- CrWB₂ in Amm2, no. 38: DFT-LDA volume 9.1 Å³/atom
- alpha-Zr: DFT (PBE) density of states within about 0.2 eV of the Fermi level 1.027 states/eV per atom, mean Fermi velocity 2.872 10⁵ m/s
- HfGeO₄ in C2/c, no. 15, vanadium on the Hf site, 1 in 4: r2SCAN meta-GGA (remark: doubtful) net spin moment of the cell 1 μB
- ordered In₀.₅Ga₀.₂₅Al₀.₂₅N in Pm, no. 6: GFN1-xTB (tight binding) transverse speed of sound in a polycrystal 2.603 km/s, elastic Debye temperature 354.0 K
- 4H diamond (C), (0001)-oriented surface, 16.5 Å film, hydrogen-capped: r2SCAN meta-GGA surface energy relative to the bulk and H2 molecules -1.014 J/m²
- NbOBrI in C2, no. 5: DFT-LDA (remark: doubtful: it includes the strain energy of another functional's geometry) formation energy -1.80 eV/atom
- beta-H₂CdO₂, P on the O site, under -1.6% of biaxial strain in the (0001) plane (on the ordered crystal's own axes), 1 in 12: PBE+D3(BJ) net spin moment of the cell 0.999 μB
- RhAl₃ in P6̄m2, no. 187, (112̄0)-oriented surface, 7.3 Å film: DFT (PBEsol) work function 4.22 eV
- In₃P₂Sb in C222₁, no. 20: DFT (PBE) volume 29.5 Å³/atom
- Bi₂Te₃ in R3̄m, no. 166, free-standing 2D crystal, 3 layers: LDA (VWN) computed band gap 0.42 eV [experiment: Bi2Te3 (R-3m): band gap = 0.1 eV (film, 2 layers, Scanning tunnelling spectroscopy)]
- CoNiGeSi in P2₁/m, no. 11: DFT-LDA (remark: doubtful: it includes the strain energy of another functional's geometry) formation energy -0.51 eV/atom
- ThGaSi in I4̄m2, no. 119, (100)-oriented surface, 4.2 Å film: r2SCAN meta-GGA work function 3.62 eV
- ordered RuSbTe₀.₅S₀.₅ in P2₁, no. 4: PET-OMat-S (machine-learned potential) shear modulus (Hill average) 74.09 GPa, Young's modulus (Hill average) 183.6 GPa, Poisson's ratio (Hill average) 0.239, longitudinal speed of sound in a polycrystal 5.174 km/s, transverse speed of sound in a polycrystal 3.029 km/s, elastic Debye temperature 363.9 K
- NiFe in R-3m, (10-10) surface, 3.6 Å film: DFT-LDA work function 4.63 eV
- YScInN₃ in Imm2, no. 44, neutral interstitial H atom, 30-atom cell: r2SCAN meta-GGA largest shift of a host atom 0.279 Å
- TaMoCN in P6̄m2, no. 187, (112̄0)-oriented surface, 5.4 Å film: DFT (PBE) (remark: doubtful: it includes the strain energy of another functional's geometry) surface energy 1.03 J/m2
- Na₂BaSi₄ in Ima2, no. 46, Sr on the Na site (13-fold site), 1 in 8: SevenNet-0+D3(BJ) (machine-learned potential) substitution energy -1.26 eV
- Zr2TaNb5N5 in Pmm2, Sb substituting for Nb (site 4 of 5), 1 in 10: r2SCAN meta-GGA substitution energy 4.31 eV
- Pt4TeSSe6 in Pm: PBE+D3(BJ) density of states within about 0.4 eV of the Fermi level 0.269 states/eV per atom, energy of mixing from Pt2SSe3 and Pt2TeSe3 in the P2/m structure 4.058 meV/atom
- OsSnS in Pmn21: DFT (PBE) computed band gap 0.51 eV
- M'-type YTaO₄, (010)-oriented surface, 5.4 Å film: DFT (PBEsol) electron affinity 3.04 eV
- Cs₂AgInCl₆ double perovskite, Se on the Cl site, 16.7% Se: DFT (PBE) (remark: doubtful) change in volume per atom 3.684 %
- B-type Sc₂O₃, (100)-oriented surface, 10.8 Å film: DFT (PBEsol) ionization potential 5.91 eV
- B1 PbSe, (110)-oriented surface, 11.0 Å film: r2SCAN+rVV10 ionization potential 4.59 eV
- Pb₃SSe₂ in Immm, no. 71, (001)-oriented surface, 13.0 Å film: DFT (PBE) mean distance to the nearest neighbour 2.868 Å, distance between the film's outermost nuclei 10.89 Å, shortest distance between two atoms 2.786 Å
- NaTl-type LiCd in Fd3̄m, no. 227, (111)-oriented surface, 3.8 Å film: PET-OMat-S (machine-learned potential) (remark: doubtful) surface energy 0.78 J/m2
- AlScO3 in P3m1, sheet, 2 layers: vdW-DF (remark: doubtful) work function 8.82 eV
- ordered Hf₀.₂₅Zr₀.₇₅S₀.₅Se₁.₅ in Pm, no. 6, neutral missing Se atom (site 2 of 6), 24-atom cell: DFT (PBEsol) (remark: doubtful: the moment doesn't fit the electron count, so bands are partly filled on this k-mesh) computed gap between filled and empty levels 0.000 eV
- CsSnIBr₂ perovskite in P4/mmm, no. 123: DFT (PBEsol) (remark: doubtful: the cell and its end members may not have kept one structure) energy of mixing from CsSnI3 and CsSnBr3 in the Pm-3m structure 4.600 meV/atom
- γ-Si₃N₄ in Fd3̄m, no. 227: HSEsol computed widest gap near the Fermi level 4.534 eV, computed gap between filled and empty levels 4.534 eV [experiment: band gap = 4.8 eV (c (cubic))]
- NiH in Fm3̄m, no. 225, (110)-oriented surface, 6.5 Å film: PET-OMat-S (machine-learned potential) surface energy 1.52 J/m2
- FeB4 in Pnnm, (010) surface, 10.5 Å film: WC work function 5.84 eV